Simulation summary

| crystal | symmetry | method | B_0 [GPa] | experimental value |
|---|---|---|---|---|
| TaW17MoS35 | Cm | r²SCAN+rVV10 | 64 | - |
| ordered In0.5Al0.5P | P-4m2, tetragonal | DFT (r2SCAN) | 79 | - |
| ordered As2Se1.5S1.5 | Cm, monoclinic | r²SCAN+rVV10 | 25 | - |
| monoclinic GaTe | C2/m | r²SCAN+D4 | 22 | bulk modulus = 30 GPa (lattice constants under pressure) |
| BaIrSb2 | Cmcm, orthorhombic | DFT (r2SCAN) | 70 | - |
| KNa11BiNb3O16 | Cm, monoclinic | DFT (r2SCAN) | 65 | - |
| YHfRu2 | Fm-3m, cubic | DFT (r2SCAN) | 164 | - |
| Cd2Al2Te5 | C2, monoclinic | r²SCAN+rVV10 | 32 | - |